First-principles data

Formula, Symmetry, System, Functional, Remark, Result, measured
tetragonal ScRhPdPb, #119, -, PBEsol with the coupling to phonons, -, electronic heat capacity coefficient γ_el 5.79 mJ/(mol K²), -
rhombohedral Li₃AlCl₆, #146, -, DFT (LDA), -, absorption length at 30.4 nm (TDDFT) 513.9 nm; absorption length at 58.4 nm (TDDFT) 14.5 nm; TD-DFT reflectivity R at λ = 30.4 nm 0.20 %; TD-DFT reflectivity R at λ = 58.4 nm 6.0 %; ratio of the absorption depth at 30.4 nm to that at 58.4 nm 35.4, -
triclinic ordered Na₁.₅Li₀.₅WO₄, #1, -, DFT-HSE06, -, calculated energy gap 5.4 eV, -
orthorhombic CaNiSi, #62, spin polarisation off, r2SCAN+rVV10, -, average volume per atom 19 Å3/atom, -
monoclinic Na₅TaO₅, #15, temperature: 300, Boltzmann equation in r2SCAN, -, "mean phonon thermal conductivity at 300 K calculated with the r2SCAN functional 3.06 W m-1 K-1; worst-direction phonon thermal conductivity k_ph at 300 K (Boltzmann transport, r2SCAN) 2.56 W m-1 K-1; κ_L anisotropy (max/min) at 300 K from the r²SCAN phonon BTE 1.46; mean relative spectral width of the phonon modes at 300 K from Boltzmann transport theory at the r²SCAN level 3.3 %; off-diagonal fraction κ_OD/κ_L at 300 K (BTE, r2SCAN) 15 %", -
cubic KTlMg₂F₆, #225, -, "a learned potential, at 300 K with vibrations, on a structure that the potential relaxed and DFT didn't", -, mean atomic volume at T = 300 K from a machine-learned force field with lattice vibrations 13.22 Å3/atom, -
cubic NaZnP, #216, -, DFT-r2SCAN, -, magnetization M 0.0 Bohr magnetons per atom, -
rhombohedral Be₂(BO₃)F, #155, -, "r2SCAN, static, by perturbation theory", -, static Kurtz–Perry effective NLO coefficient d_KP 0.53 pm/V; largest static nonlinear optical coefficient d for parallel polarisations 0.77 pm/V, -
monoclinic AgCdI₃, #9, -, DFT-PBEsol, -, calculated energy gap 1.7 eV, -
tetragonal ThSbN, #129, -, r2SCAN+rVV10, -, ΔE_f -1.5 eV per atom, -
Cu2ZrCl6, P-1, -, the Bethe-Salpeter equation (on r2SCAN's bands), -, S_1 exciton binding energy (BSE) 0.474 eV; E(S_1) − E(T_1) 37.4 meV, -
trigonal ThCu₂P₂, #164, temperature: 300, "Boltzmann equation in PET-MAD, on a structure that the potential relaxed and DFT didn't", -, "average κ_L at 300 K (MLIP, BTE) 4.65 W m-1 K-1; phonon thermal conductivity in the direction of highest conductivity at 300 K from Boltzmann transport calculations with an ML potential 6.28 W m-1 K-1; phonon thermal conductivity κ_ph in the direction where it is lowest, from the Boltzmann equation with an ML potential at 300 K 1.40 W m-1 K-1; lattice thermal conductivity anisotropy ratio κ_max/κ_min at 300 K (BTE, machine-learned potential) 4.49; orientation-averaged phonon thermal conductivity at 300 K excluding phonon-isotope scattering (BTE with MLIP force constants) 4.68 W m-1 K-1; mean relative phonon linewidth at 300 K (BTE, machine-learning potential) 2.1 %", -
LaIrGe2, Cmcm, element: Ge, "PBEsol, harmonic", -, "1D u_rms (Ge, 298 K, PBEsol) 0.091 Å", -
hexagonal TiAuAl, #194, -, DFT-r2SCAN, -, ΔE_f -0.6 eV per atom, -
monoclinic HgSnCl₃, #12, -, r2SCAN+rVV10, -, magnetization M 0.0 Bohr magnetons per atom, -
trigonal MgBe₂As₂, #164, -, "r2SCAN, of the electrons alone, at long wavelengths", -, refractive index (RI) 3.060; optical birefringence 0.016, -
double perovskite Sr₂ZnMoO₆, #87, -, DFT-r2SCAN, -, average volume per atom 12 Å3/atom, volume 12.46 Å³/atom (diffraction)
LiZnSb, F-43m, -, DFT-HSE06, -, static relative permittivity 18, -
hexagonal LaAlSi, #194, -, DFT-r2SCAN, -, calculated energy gap 0.0 eV, -
ZrB12, Fm-3m, -, DFT-PBEsol, -, current spin polarization (I_maj − I_min)/(I_maj + I_min) 0.0 %, -
tetragonal SrTl₂Pb, #123, "wavelength: 532, thickness: 10", "PBEsol, for the best-conducting or the mean polarisation", -, energy of the lowest-lying plasmon mode for the most conducting or the mean polarization 10.36 eV, -
monoclinic bismuth bromide (BiBr₃), #14, -, r2SCAN+D4, -, average volume per atom 33 Å3/atom, volume 33.01 Å³/atom (diffraction)
Sr4N2HBr, R-3m, -, "self-consistent phonons (a learned potential corrected by r2SCAN, on DFT's structure as the potential relaxed it when warm)", -, volume at 300 K from SCPH with an r2SCAN-corrected machine-learned potential 22.56 Å3/atom; anharmonicity score σ^A at 300 K from SCPH using an r2SCAN-corrected MLIP 0.26, -
rhombohedral ordered GeBr₀.₅Cl₃.₅, #160, -, DFT-HSE06, -, calculated energy gap 4.2 eV, -
hexagonal BaAgAu, #187, -, DFT-PBEsol, -, Allen–Dynes logarithmic average frequency 6.2 meV; product λ⟨ω²⟩ of EPC constant and mean square phonon frequency 15 meV², -
YMgGa, P-62m, -, DFT-r2SCAN, -, ΔE_f -0.6 eV per atom, -
rhombohedral ScGa₃O₆, #146, -, DFT-r2SCAN, -, calculated energy gap 4.1 eV, -
ErOAt, P4/nmm, -, r2SCAN+rVV10, 4f moments left out, magnetization M 0.0 Bohr magnetons per atom, -
rhombohedral TlYTe₂, #166, -, r2SCAN+rVV10, -, electron density-of-states effective mass 2.99 m_0; lightest principal electron mass 0.42 m_0; largest principal value of the conduction-band effective mass tensor 5.34 m_0; CB to CB+1 separation ΔE at the CBM k-point 0.62 eV; hole DOS mass 0.22 m_0; hole effective mass in the lightest direction 0.16 m_0, -
trigonal CuSi₂I₃, #164, -, HSE06+D3, -, ΔE_f -0.2 eV per atom, -
monoclinic ZnIn₂ZrS₄, #10, -, r2SCAN+rVV10, -, crystallographic density D_x 4.89 g/cc; crystal binding energy relative to isolated atoms 4.10 eV per atom, -
tetragonal (NF₄)(BrF₄), #82, -, r2SCAN+D4, -, crystallographic density D_x 2.47 g/cc; energy relative to the most stable decomposition products 209 meV/atom, -